With GGA-PBE, we obtain for HfSiC2 (P63mc) a V/N of 13 Å^3/atom.
Calculations on Zr4CN3 (Cmmm) with GGA-PBEsol yield a V/N of 12 Å^3/atom.
With AM05, we obtain for PbSi2CGe2 (P3m1) a V/N of 18 Å^3/atom.
Calculations on Cr3PtN (Pm-3m) (no spin) with GGA-PBEsol yield a V/N of 11 Å^3/atom.
With GGA-PBEsol, we obtain for Cd2ZnN2 (I4/mmm) ([110] axis strained uniaxially by +1.5%) a V/N of 15 Å^3/atom.
With PET-MAD-S 1.6+D3(BJ) (machine-learned potential), we obtain for CdGa2S4 (Fd-3m) a V/N of 20 Å^3/atom. When CdGa2S4 (I-4) is measured, the volume is 22.37 Å³/atom (diffraction).
Calculations on YNbSe2Te2 (P-6m2) with r2SCAN+D3(BJ) yield a V/N of 27 Å^3/atom.
With rev-vdW-DF2, we obtain for PtTe (R-3m) a V/N of 23 Å^3/atom. In the lab, PtTe (R-3m) shows a volume of 22.65 Å³/atom (diffraction).
Calculations on copper indium diselenide (P-4m2) with PBE+D3(BJ) yield a V/N of 24 Å^3/atom. As measured, CuInSe2 (I-42d) has a volume of 24.30 Å³/atom (293 K, diffraction).
Calculations on HfZrS3Se (P3m1) ([0001] axis strained uniaxially by +2%) with PBE+D3(BJ) yield a V/N of 23 Å^3/atom.
Calculations on LiMg7 (P-6m2) with LDA yield a V/N of 21 Å^3/atom.
With GGA-PBEsol, we obtain for NiAs-type MoN (P63/mmc) a V/N of 10 Å^3/atom. Measurements on MoN (P63mc) find a volume of 10.01 Å³/atom (diffraction).
Calculations on InAlN2 (P3m1) (-2% biaxial strain in the (11-20) plane) with PET-OMat-S (machine-learned potential) yield a V/N of 13 Å^3/atom.
Calculations on InB5N6 (Cm) with rev-vdW-DF2 yield a V/N of 9 Å^3/atom.
With PBE+D3(BJ), we obtain for CdSiN2 (R3m) a V/N of 12 Å^3/atom.
With GFN1-xTB (tight binding), we obtain for In4AlP5 (R3m) a V/N of 25 Å^3/atom.